Relaxed structures from a DFT study of interstitial As in HfO2 (P21/c)

They can include metastable forms and reference structures, such as a clean host or a free molecule. Learned potentials proposed many of the starting structures, and made any amorphous part.

A periodic cell (AsHf24O48, charge -1), relaxed in r2SCAN with forces of up to 0.17 eV/Å left:
73
Lattice="5.9776 -5.1817 -5.2301 5.9776 5.1817 -5.2301 3.3847 0 10.4407" pbc="T T T"
O 8.479 0.885 -7.039
Hf 10.185 -0.266 -6.762
Hf 7.337 -2.848 -6.361
O 9.18 -2.007 -6.289
Hf 7.318 2.416 -6.288
O 10.862 1.292 -5.363
O 11.517 -1.34 -5.191
O 6.193 3.998 -5.159
O 6.249 -1.277 -5.115
O 8.112 -3.576 -4.559
As 9.13 -0.049 -4.283
O 7.839 2.129 -4.306
Hf 9.858 -2.517 -4.249
Hf 6.751 0.205 -3.675
Hf 11.937 0.198 -3.693
O 8.369 -1.447 -3.196
O 5.327 -3.84 -2.733
O 5.265 1.375 -2.71
O 10.552 1.548 -2.646
O 5.749 -1.319 -2.479
O 10.967 -1.336 -2.478
O 5.836 3.862 -2.549
O 7.64 -4.271 -1.826
O 2.455 0.752 -1.825
O 7.612 0.8 -1.831
O 12.743 0.856 -1.793
Hf 9.342 -0.234 -1.563
Hf 14.446 -0.205 -1.564
Hf 4.212 -0.221 -1.528
Hf 6.464 -2.798 -1.069
Hf 6.49 2.384 -1.134
O 8.233 3.426 -0.875
O 3.092 -1.745 -0.829
O 8.138 -1.669 -0.709
O 4.943 1.195 -0.13
O 9.996 1.238 -0.114
O 5.369 -1.261 0.146
O 10.493 -1.265 0.106
O 7.199 -3.484 0.802
O 7.226 1.707 0.777
O 12.296 1.751 0.815
Hf 8.912 -2.373 1.085
Hf 3.775 -2.272 1.138
Hf 8.913 2.802 1.074
Hf 0.895 0.238 1.506
Hf 6.064 0.204 1.533
Hf 11.119 0.228 1.506
O 12.869 -0.817 1.747
O 7.751 -0.885 1.839
O 2.689 -0.731 1.797
O 7.733 4.31 1.78
O 9.564 -3.851 2.479
O 9.548 1.333 2.493
O 4.502 1.353 2.487
O 10.076 -1.332 2.714
O 10.052 3.836 2.7
O 4.963 -1.227 2.761
O 6.795 0.876 3.427
Hf 3.375 -0.176 3.703
Hf 8.511 -0.217 3.701
Hf 5.608 2.385 4.136
Hf 5.601 -2.766 4.154
O 7.335 -1.723 4.406
O 7.325 3.441 4.395
O 9.112 -3.899 5.093
O 9.116 1.245 5.116
O 4.024 1.268 5.1
O 4.509 -1.252 5.342
O 6.323 1.752 6.05
Hf 8.052 -2.393 6.299
Hf 8.055 2.842 6.296
Hf 5.167 0.206 6.727
O 6.9 -0.843 6.974
